DFT results

With GW (G0W0@PBE), we obtain for alumina (Al2O3) (space group No. 148) a calculated E_gap of 8.32 eV. In the lab, Al2O3 (phase not stated) shows a band gap of 9.0 eV.
With MACE-MPA-0 (machine-learned potential), we obtain for Sr2Li2CTe (space group No. 31) (remark: doubtful: it relaxed to a cell whose proportions differ from the given one's by over 8%) a compression modulus of 30 GPa.
With WC, we obtain for a neutral S antisite on the W site in tungsten trisulfide (WS3) (space group No. 130) (calculated in a cell of 32 atoms) (remark: doubtful) a total spin moment per cell of 0.185 μ_B and a maximum local spin moment of 0.083 μ_B.
With GFN1-xTB (tight binding), we obtain for a neutral Se antisite on the S site (site 2 of 7) in W3NbS7Se (space group No. 156) (calculated in a cell of 36 atoms) an electronic density of states near the Fermi level (within about 0.4 eV) of 0.277 states/eV per atom.
Calculations on the (11-20) surface plane of ordered Mg0.5Cd0.5Se (space group No. 166) (7.9 Å thick film) with PBEsol yield an IP of 5.07 eV.
Calculations on the (10-10) surface plane of Na3As-type lithium phosphide (10.9 Å thick film) with PBEsol yield a ⟨dNN⟩ of 2.359 Å, a distance between the top and bottom atomic planes of the slab of 9.544 Å and a minimum interatomic distance of 2.241 Å.
Calculations on the (111) surface plane of cubic diamond (carbon) (hydrogen-terminated film, 10.3 Å thick) with r2SCAN yield an IP of 3.64 eV.
With r2SCAN, we obtain for monoclinic indium monoselenide a directionally averaged hole effective mass (harmonic mean) of 0.317 m0. As measured, InSe (3-layer polytype, R3m) has a hole mass of 0.73 m_e (in the basal plane, photoluminescence of acceptor levels).
Calculations on the (0001) surface plane of Ga3Pt2 (space group No. 164) (10.4 Å thick film) with PBEsol yield a surface energy per unit area of 1.24 J/m2.
With r2SCAN, we obtain for TiLaNO2 (space group No. 24) an a-axis lattice constant of 5.615 Å, a cell parameter along the b axis of 5.632 Å and a c lattice constant of 7.784 Å.
With PBEsol, we obtain for the neutral W vacancy in tungsten trioxide (WO3) (space group No. 221) (O-rich case, periodic cell with 32 atoms) (remark: doubtful) a defect formation energy of 9.82 eV.
With PBEsol, we obtain for B1 cadmium oxide an electronic density of states near the Fermi level (within about 0.2 eV) of 0.234 states/eV per atom and a ⟨vF⟩ of 2.346 10⁵ m/s.
With optB88-vdW, we obtain for a (11-20) film of NbSiC2 (about 8 Å thick) a density of states at the Fermi energy of 0.261 states/eV per atom.
Calculations on the (111) surface plane of fluorite-type cobalt disilicide (12.3 Å thick film) with PBE yield an electronic density of states near the Fermi level (within about 0.2 eV) of 0.521 states/eV per atom.
With TPSS, we obtain for the (001) surface plane of B1 magnesium telluride (11.9 Å thick film) (remark: doubtful: it includes the strain energy of another functional's geometry) a surface energy per unit area of 0.25 J/m2.
Calculations on calcium magnesium oxide (CaMgO2) (space group No. 123) with PBE yield an excess enthalpy over a mechanical mixture of Fm-3m CaO and Fm-3m MgO of 149.1 meV atom⁻¹.